First-principles data

Crystal; Space group; System; Functional; Remark; Result; experimental value
HgZnSeTe; R3m; -; MACE-MPA-0 (machine-learned potential); -; "Hill shear modulus 16.49 GPa; aggregate Young's modulus Y (VRH) 43.64 GPa; elastic tensor component C11 67.80 GPa; elastic tensor component C12 29.71 GPa; elastic tensor component C13 25.45 GPa; elastic tensor component C33 73.62 GPa"; -
NiMnSSe; R3m; -; PET-OMat-S (machine-learned potential); -; "Hill shear modulus 38.32 GPa; aggregate Young's modulus Y (VRH) 99.08 GPa; elastic tensor component C11 129.2 GPa; elastic tensor component C12 40.90 GPa; elastic tensor component C13 60.26 GPa; elastic tensor component C33 141.0 GPa"; -
YSc2N3; Immm; -; DFT-LDA; -; "Hill shear modulus 153.8 GPa; aggregate Young's modulus Y (VRH) 369.0 GPa"; -
YAl4N5; I4/m; -; PET-OMAD-S (machine-learned potential); -; "Hill shear modulus 144.6 GPa; aggregate Young's modulus Y (VRH) 359.9 GPa; elastic tensor component C11 471.4 GPa; elastic tensor component C12 145.6 GPa; elastic tensor component C13 136.7 GPa; elastic tensor component C33 352.9 GPa"; -
Li2InMg; Fm-3m; at 2 GPa; PET-OMat-S (machine-learned potential); -; "Hill shear modulus 28.30 GPa; aggregate Young's modulus Y (VRH) 67.93 GPa; elastic tensor component C11 55.75 GPa; elastic tensor component C12 28.78 GPa; elastic tensor component C44 46.24 GPa; isotropic Poisson ratio (VRH) 0.200"; -
rutile-type SiO2; -; at 8 GPa; MACE-MPA-0+D3(BJ) (machine-learned potential); -; "Hill shear modulus 222.7 GPa; aggregate Young's modulus Y (VRH) 545.9 GPa; elastic tensor component C11 481.4 GPa; elastic tensor component C12 234.3 GPa; elastic tensor component C13 217.2 GPa; elastic tensor component C33 727.7 GPa"; "SiO2 (P42/mnm) at ambient pressure: shear modulus = 220.3 GPa (single crystal, Hill average of measured single-crystal constants); SiO2 (stishovite (rutile structure), P42/mnm) at ambient pressure: C11 = 453 GPa (298 K), C12 = 211 GPa (298 K), C13 = 203 GPa (298 K), C33 = 776 GPa (298 K); SiO2 (stishovite, P42/mnm): Young's modulus = 536.16 GPa (298 K, isotropic aggregate average from single-crystal elastic constants)"
SiGe; P63/mmc; -; PET-MAD-S 1.6 (machine-learned potential); -; "Hill shear modulus 32.68 GPa; aggregate Young's modulus Y (VRH) 86.80 GPa; total-energy difference E − E_P63mc 470.1 meV atom⁻¹"; -
Ba2RuTaO6; Fm-3m; -; SevenNet-l3i5 (machine-learned potential); -; "Hill shear modulus 73.86 GPa; aggregate Young's modulus Y (VRH) 193.2 GPa; isotropic Poisson ratio (VRH) 0.308; polycrystalline P-wave velocity 5.832 km/s; transverse acoustic velocity vT in polycrystalline form 3.072 km/s; θD from elastic constants 425.8 K"; -
Sc3GaN4; Pmmm; -; r2SCAN meta-GGA; -; "Hill shear modulus 145.4 GPa; aggregate Young's modulus Y (VRH) 355.9 GPa; isotropic Poisson ratio (VRH) 0.224; polycrystalline P-wave velocity 9.089 km/s; transverse acoustic velocity vT in polycrystalline form 5.421 km/s"; -
Sc4Y3N7; C2/m; -; PET-OMat-S (machine-learned potential); -; "Hill shear modulus 129.5 GPa; aggregate Young's modulus Y (VRH) 309.5 GPa; isotropic Poisson ratio (VRH) 0.195; polycrystalline P-wave velocity 8.274 km/s; transverse acoustic velocity vT in polycrystalline form 5.094 km/s; θD from elastic constants 712.7 K"; -
SiGe7; P-43m; -; r2SCAN+rVV10; -; "Hill shear modulus 57.43 GPa; aggregate Young's modulus Y (VRH) 138.8 GPa; elastic tensor component C11 136.2 GPa; elastic tensor component C12 50.85 GPa; elastic tensor component C44 70.07 GPa"; -
Cd3In2GeO8; Cm; -; SevenNet-0+D3(BJ) (machine-learned potential); -; "Hill shear modulus 24.03 GPa; aggregate Young's modulus Y (VRH) 67.35 GPa; isotropic Poisson ratio (VRH) 0.401; polycrystalline P-wave velocity 4.714 km/s; transverse acoustic velocity vT in polycrystalline form 1.913 km/s; θD from elastic constants 268.4 K"; -
In2Al2AsSb3; Pmm2; -; PET-OMAD-S (machine-learned potential); -; "Hill shear modulus 23.74 GPa; aggregate Young's modulus Y (VRH) 61.24 GPa; isotropic Poisson ratio (VRH) 0.290; hardness (Vickers, empirical estimate) 3.585 GPa; polycrystalline P-wave velocity 4.004 km/s; transverse acoustic velocity vT in polycrystalline form 2.179 km/s"; -
CdPb2Te3; C2; -; PET-OMat-S (machine-learned potential); -; "Hill shear modulus 12.40 GPa; aggregate Young's modulus Y (VRH) 32.30 GPa; isotropic Poisson ratio (VRH) 0.302; polycrystalline P-wave velocity 2.482 km/s; transverse acoustic velocity vT in polycrystalline form 1.322 km/s; θD from elastic constants 133.8 K"; -
MoB2; P63/mmc; -; PET-OMat-S (machine-learned potential); -; "Hill shear modulus 216.3 GPa; aggregate Young's modulus Y (VRH) 525.8 GPa; elastic tensor component C11 583.1 GPa; elastic tensor component C12 139.9 GPa; elastic tensor component C13 176.6 GPa; elastic tensor component C33 627.9 GPa"; MoB2 (phase not stated): Young's modulus = 569 GPa
Hg3SeTe2; P3m1; on the lattice of Cd3SeTe2; DFT (PBE); doubtful; "Hill shear modulus 11.61 GPa; aggregate Young's modulus Y (VRH) 31.81 GPa; elastic tensor component C11 59.40 GPa; elastic tensor component C12 34.31 GPa; elastic tensor component C13 27.85 GPa; elastic tensor component C33 67.09 GPa"; -